Computed values

According to r2SCAN meta-GGA, HfTi2 in No. 191 has an average volume per atom of 19.2 A^3/atom.
At the r2SCAN+rVV10 level, CsPbBr3 (cesium lead tribromide) in No. 127 (remark: without LO-TO splitting) shows a top zone-centre optical mode of 158 1/cm.
According to r2SCAN+rVV10, from the Fermi surface, LaIrC in No. 123 has an average plasma frequency ω_p of 5.91 eV.
At the r2SCAN meta-GGA level, Li2UMo2O10 in No. 2 shows a formation enthalpy of -2.52 eV atom⁻¹. When it is measured, the formation enthalpy is -3456 kJ/mol (powder, 298 K, HF solution calorimetry).